## strontium gold copper germanide SrAuCuGe₂ (I4̄m2), +2.25% biaxial strain in the (001) plane
hybrid DFT (HSE06) results
remark: without LO-TO splitting
highest optical phonon frequency at Γ: 220 cm^-1

## NaLiAu2F8 (C2/m), +1.2% biaxial strain in the (001) plane
PBE0 results
calculated bandgap: 5.3 eV

## MgIn (P4/mmm)
hybrid DFT (HSE06) results
remark: without LO-TO splitting
highest optical phonon frequency at Γ: 197 cm^-1

## magnesium zinc selenide Mg₃ZnSe₄ (P4̄3m), at 10 GPa
DFT-PBEsol results
remark: without LO-TO splitting
highest optical phonon frequency at Γ: 362 cm^-1

## cesium copper selenide CsCuSe (Cmcm), +1.2% uniaxial strain along [100]
MACE-MPA-0+D3(BJ) (machine-learned potential) results
energy relative to the unstrained structure: 0.237 meV atom⁻¹
uniaxial stress (+ tensile, − compressive): 0.179 GPa

## Cu₆SnWSe₄S₄ (Imm2), +2.4% biaxial strain in the (010) plane, other dimensions held
PET-OMat-S (machine-learned potential) results
energy relative to the unstrained structure: 8.793 meV atom⁻¹
avg. in-plane stress (+ = tension): 2.596 GPa

## Cd2Sn2As2BiSb (C2)
r2SCAN+SOC results
volume per atom: 32 Å3/atom

## titanium palladium germanide TiPdGe (P6̄2m), +3.6% biaxial strain in the (0001) plane, other dimensions held
SevenNet-0 (machine-learned potential) results
energy relative to the unstrained structure: 33.40 meV atom⁻¹
avg. in-plane stress (+ = tension): 8.751 GPa

## NaAg2ScCl6 (R-3), -2% uniaxial strain along [1-100]
hybrid DFT (HSE06) results
volume per atom: 24 Å3/atom

## HfTaNbC3 (P3m1)
PET-MAD-S 1.6 (machine-learned potential) results
ΔHf: -0.9 eV/atom

## Nb-Ni-Cu-Al compound NbNiCuAl (F4̄3m)
DFT-PBEsol results
D(E) averaged from about 0.2 eV below to about 0.2 eV above EF: 0.582 states/eV per atom
average electron speed at the Fermi level: 3.803 10⁵ m/s
isotropic shear modulus μ (Hill approximation): 54.72 GPa
polycrystalline Young's modulus (Hill): 149.3 GPa
stiffness matrix element C11: 218.9 GPa
stiffness matrix element C12: 166.5 GPa

## LuSbO₄ (Cmmm), on the lattice of ScSbO4
HSE06+BSE results
n at 589 nm including e–h interaction: 2.005

## AgHg₂InTe₃Se (Cm)
PET-MAD-S 1.6 (machine-learned potential) results
isotropic shear modulus μ (Hill approximation): 11.32 GPa
polycrystalline Young's modulus (Hill): 31.00 GPa
highest zone-center phonon frequency of the computed cell: 183.9 cm^-1
AgHg₂InSe₄–AgHg₂InTe₄ mixing energy (I4̄2m endmembers as reference): 4.494 meV atom⁻¹
Poisson's ratio (Voigt–Reuss–Hill average): 0.370
longitudinal wave velocity of the polycrystalline aggregate: 2.840 km/s

## Ba4O3 (P-43m)
hybrid DFT (HSE06) results
lattice constant a: 6.050 Å
density: 4.479 g/cc
avg. NN distance rNN: 2.564 Å
average bond length from Ba to its 3 closest atoms: 2.564 Å

## rutile PbO₂, -0.75% uniaxial strain along [100]
DFT (LDA) results
remark: without LO-TO splitting
highest optical phonon frequency at Γ: 669 cm^-1
lab value: unstrained PbO2 (P42/mnm): highest zone-centre phonon 653 cm⁻¹ (Raman)

## HfWVN3 (Imm2)
TM results
remark: doubtful: it relaxed to a cell whose proportions differ from the given one's by over 8%
D(E) averaged from about 0.2 eV below to about 0.2 eV above EF: 0.488 states/eV per atom

## Mg-Au-Zn compound MgAuZn₂ (I4̄m2)
PET-OMat-S (machine-learned potential) results
remark: without LO-TO splitting
highest optical phonon frequency at Γ: 247 cm^-1

## GaCl2Br (C2/m), at 1.5 GPa
rVV10 results
remark: without LO-TO splitting
highest optical phonon frequency at Γ: 411 cm^-1

## magnesium zinc tin oxide MgZn₂Sn₃O₆ (Fmm2)
DFT (r2SCAN) results
density: 5.191 g/cc
avg. NN distance rNN: 2.064 Å
lattice constant a: 5.365 Å
unit cell dimension b: 16.09 Å
length of lattice vector c: 9.000 Å
average bond length from Mg to its 4 closest atoms: 2.013 Å

## Be4ZnCd3Se8 (P1)
OFR2 results
remark: doubtful: it includes the strain energy of another functional's geometry
ΔHf: -0.8 eV/atom

## orthorhombic OsB₂ (Pmmn), -2% biaxial strain in the (001) plane
DFT-PBEsol results
volume per atom: 9 Å3/atom
lab value: unstrained OsB2 (Pmmn): volume 9.14 Å³/atom (diffraction)

## HgZn₄Se₄Te (Imm2)
DFT (r2SCAN) results
ΔHf: -0.7 eV/atom

## barium niobium oxide BaNb₂O₆ (C2/m)
DFT (r2SCAN) results
density: 4.929 g/cc
avg. NN distance rNN: 1.959 Å
lattice constant a: 9.911 Å
unit cell dimension b: 3.909 Å
length of lattice vector c: 7.851 Å
lattice parameter β (conventional cell): 111.8 deg
lab value: BaNb2O6 (orthorhombic): density 5.44 g/cm³ (298 K)

## Ga₂Al₂P₃As (R3m)
DFT-PBEsol results
remark: without LO-TO splitting
highest optical phonon frequency at Γ: 451 cm^-1

## Ba-Ir-Cu compound Ba₂IrCu (R3m)
DFT (r2SCAN) results
remark: without LO-TO splitting
highest optical phonon frequency at Γ: 184 cm^-1

## Sc-Ru-Ir compound Sc₄RuIr₃ (I4/mmm)
vdW-DF results
D(E) averaged from about 0.2 eV below to about 0.2 eV above EF: 0.310 states/eV per atom

## scandium lead titanium oxide Sc₂PbTiO₆ (R3), +3.6% biaxial strain in the (0001) plane, other dimensions held
DFT (r2SCAN) results
total (electronic + ionic) dielectric constant: 45

## tantalum tungsten molybdenum nitride TaWMo₂N₄ (P3̄m1)
hybrid DFT (HSE06) results
remark: doubtful: it includes the strain energy of another functional's geometry
ΔHf: -0.4 eV/atom

## L12 PtNi3 (Pm-3m)
DFT-PBEsol results
net spin moment: 0.6 μ_B/atom
lab value: saturation moment per atom 0.38 μB (Cu3Au type (L1_2), ordered, annealed, ordered; extrapolated to 0 K)

## cesium silver chloride Cs₂AgCl₇ (I4/mmm)
TM results
ΔHf: -1.1 eV/atom

## strontium lanthanum iron oxide Sr₂LaFeO₆ (Fm3̄m)
DFT-PBEsol results
remark: not the ground state
lowest optical phonon frequency at Γ (imaginary shown as negative): -162.7 cm^-1

## titanium vanadium molybdenum oxide TiVMo₂O₆ (R3)
DFT-PBEsol results
remark: doubtful: it relaxed to a cell whose proportions differ from the given one's by over 8%; without LO-TO splitting
highest optical phonon frequency at Γ: 622 cm^-1